Calculations on La5As4Bi [I4/mmm] with DFT (r2SCAN) yield an enthalpy of formation of -1.71 eV per atom. Calculations on B6P3NSb2 [P3m1] with DFT (r2SCAN) yield an enthalpy of formation of 0.15 eV per atom. Calculations on PbSi5CGe5 [P3m1] with DFT (r2SCAN) yield an enthalpy of formation of 0.31 eV per atom. With RPA@PBEsol, we obtain for HfMoN2 [P4/mmm] (remark: doubtful: it includes the strain energy of another functional's geometry) an enthalpy of formation of -0.92 eV per atom. With r2SCAN+rVV10, we obtain for Zr4Ir4Si3Ge [Pm] an enthalpy of formation of -1.15 eV per atom. With RPA@r2SCAN, we obtain for HfGe [P6_3/mmc] an enthalpy of formation of -0.50 eV per atom. With RPA@PBEsol, we obtain for Fe2AlSi [P4/mmm] (remark: doubtful: it includes the strain energy of another functional's geometry) an enthalpy of formation of -0.32 eV per atom. Calculations on VSn4Se10 [P-3m1] with DFT (LDA) (remark: doubtful: it includes the strain energy of another functional's geometry) yield an enthalpy of formation of -0.31 eV per atom. With rSCAN, we obtain for MnIr2Ge [Fm-3m] (remark: doubtful: it includes the strain energy of another functional's geometry) an enthalpy of formation of -0.31 eV per atom. With rSCAN, we obtain for NbO (niobium(II) oxide) [I-4m2] (remark: doubtful: it includes the strain energy of another functional's geometry) an enthalpy of formation of -1.69 eV per atom. As measured, NbO (Pm-3m) has a formation enthalpy of -405.8 kJ/mol (298 K). Calculations on WCo4Au4 [Cm] with hybrid DFT (HSE06) (remark: doubtful: it includes the strain energy of another functional's geometry) yield an enthalpy of formation of 0.25 eV per atom. With r2SCAN+SOC, we obtain for YPb2 [I4_1/amd] an enthalpy of formation of -0.30 eV per atom. In experiments on YPb2 (phase not stated), the formation enthalpy is -111.7 kJ/mol (direct isoperibol calorimetry). With DFT-PBEsol, we obtain for U3O8 [Cmmm] (started as C222) an enthalpy of formation of -3.14 eV per atom. Experimentally, U3O8 (orthorhombic, Amm2) has a formation enthalpy of -3574.8 kJ/mol (298 K). With DFT (LDA), we obtain for MoW2Se3Te3 [P3m1] (remark: doubtful: it includes the strain energy of another functional's geometry) an enthalpy of formation of -0.17 eV per atom. Calculations on ScBiRu2O6 [C2/m] with mBEEF (remark: doubtful: it includes the strain energy of another functional's geometry) yield an enthalpy of formation of -1.33 eV per atom. With PET-OMat-S (machine-learned potential), we obtain for PdCu4Ag2In2 [C2/m] an enthalpy of formation of -0.05 eV per atom. Calculations on Sn2Hg2SeTe3 [Cmmm] with DFT-PBEsol yield an enthalpy of formation of -0.20 eV per atom. With DFT-PBEsol, we obtain for B2 CuZr an enthalpy of formation of -0.11 eV per atom. Calculations on NiHf [P31m] with mBEEF yield an enthalpy of formation of -0.45 eV per atom. In the lab, NiHf (Cmcm) shows a formation enthalpy of -96.6 kJ/mol (298 K, direct synthesis calorimetry). Calculations on Ti6Ga2C [P4/mmm] with RPA@r2SCAN yield an enthalpy of formation of -0.49 eV per atom. With DFT-PBEsol, we obtain for LaSiO [C2/m] an enthalpy of formation of -2.16 eV per atom. Calculations on LaPt4Ag [F-43m] with SCAN (remark: doubtful: it includes the strain energy of another functional's geometry) yield an enthalpy of formation of -0.85 eV per atom. Calculations on Ba2CoAuN [P4/mmm] with PET-OMat-S (machine-learned potential) yield an enthalpy of formation of -0.53 eV per atom. With DFT (LDA), we obtain for Cu2InSn [Pmmn] (starting from the Pmmn structure) (remark: doubtful: it includes the strain energy of another functional's geometry) an enthalpy of formation of 0.07 eV per atom. Calculations on Pd3Al [Fm-3m] with DFT (r2SCAN) yield an enthalpy of formation of -0.59 eV per atom. Calculations on VO (vanadium(II) oxide) [P6_3mc] with revTPSS yield an enthalpy of formation of -1.63 eV per atom. When VO (NaCl type, Fm-3m) is measured, the formation enthalpy is -431.79 kJ/mol (298.15 K, combustion calorimetry). Calculations on Fe2CoPd9 [P4/mmm] with PET-OMat-S (machine-learned potential) yield an enthalpy of formation of -0.06 eV per atom. Calculations on Ti2Nb2CN [P3m1] with DFT-PBEsol yield an enthalpy of formation of -0.91 eV per atom. With DFT (r2SCAN), we obtain for VGeO4 [Pmmn] an enthalpy of formation of -2.22 eV per atom. With DFT-PBEsol, we obtain for TaCr6Ge6 [P6/mmm] an enthalpy of formation of -0.12 eV per atom. With PET-OMat-S (machine-learned potential), we obtain for SrY4S5 [R-3m] an enthalpy of formation of -2.04 eV per atom. With rSCAN, we obtain for CaTa7O9 [P4/mmm] (remark: doubtful: it includes the strain energy of another functional's geometry) an enthalpy of formation of -2.48 eV per atom.